compound, space group, system, method, result, experimental value
BaAg5, P6/mmm, on the lattice of BaPt5, DFT (r2SCAN), average nearest-neighbor distance 2.781 Å; Ag-site bond distance averaged over the first neighbor shell 2.726 Å, -
YInF6, P4/mmm, "+1.5% biaxial strain in the (110) plane, other dimensions held", DFT (r2SCAN), electron effective mass 0.59 m₀, -
FeCo₄, "C2/m, #12", +2% strain applied along the [100] axis, DFT (PBEsol), "near-Fermi-level density of states (DOS, window half-width ≈ 0.2 eV) 1.024 states/eV per atom; spin polarization P close to the Fermi level -67.32 %; max. atomic spin moment m_s 2.490 μB; E_strain 4.265 meV/atom; uniaxial stress σ (positive in tension) 6.399 GPa", -
MgZnO2, P3m1, -2.4% biaxial strain in the (0001) plane, DFT (PBEsol), unit-cell parameter a 3.153 Å; length of lattice vector c 16.06 Å; crystal density 4.385 g/cm3; average nearest-neighbor distance 1.954 Å; shortest Zn–neighbor distance in the first coordination shell 1.958 Å; first-shell Zn bond distance (max.) 1.965 Å, -
Y₂O₃, "Pbcn, #60", -, DFT (PBEsol), computed smallest direct gap 4.294 eV, "Y2O3 (Ia-3): optical gap 5.61 eV (polycrystal, Tauc analysis of the UV absorption edge)"
Bi3N5, Imm2, -, SCAN, computed bandgap 0.00 eV, -
B1 ScS, -, -, optB88-vdW, ΔH_f -2.22 eV atom⁻¹, "formation enthalpy -413 kJ/mol (powder, 298 K, mass-loss Knudsen effusion)"
FeSi-type CoSi, -, -, DFT (PBEsol), K_0 242 GPa, bulk modulus 207 GPa